crystal	symmetry	expt.	method	remark	calculated energy gap [eV]
Na17Al5O16	Cm	-	HSE06	-	4.1
LaYAg2Pb2	P3m1	-	r²SCAN	-	0.0
K2Cu4Sc4S9	C2/m	-	HSE06	-	1.6
ZnNi4O5	Immm	-	HSE06	-	3.9
K3CrPu2Te6	C2/m	-	HSE06	-	0.9
CuHg2F8	C2/m	-	HSE06	-	0.0
CrNbO4	I41md	CrNbO4 (alloy, P42/mnm): band gap 2.39 eV (UV-vis diffuse reflectance)	HSE06	-	3.6
Ba2HoInSe5	Cmc21	-	HSE06	4f levels left out	2.0
CaAgIn2	Cmcm	-	r²SCAN	-	0.0
Ni3PdPt	C2/m	-	HSE06	-	0.0
Y6ZrS8	Fm-3m	-	HSE06	-	0.0
RbHoS2	R-3m	-	GW (G0W0@r²SCAN)	4f levels left out	4.0
Na4NiPd3O8	C2/m	-	HSE06	-	1.3
Mn2AuSe4	Fd-3m	-	HSE06	-	0.0
Fr2KScCl6	Fm-3m	-	r²SCAN+rVV10	-	4.5
SrCu2GaS4	I-42m	-	HSE06	-	0.0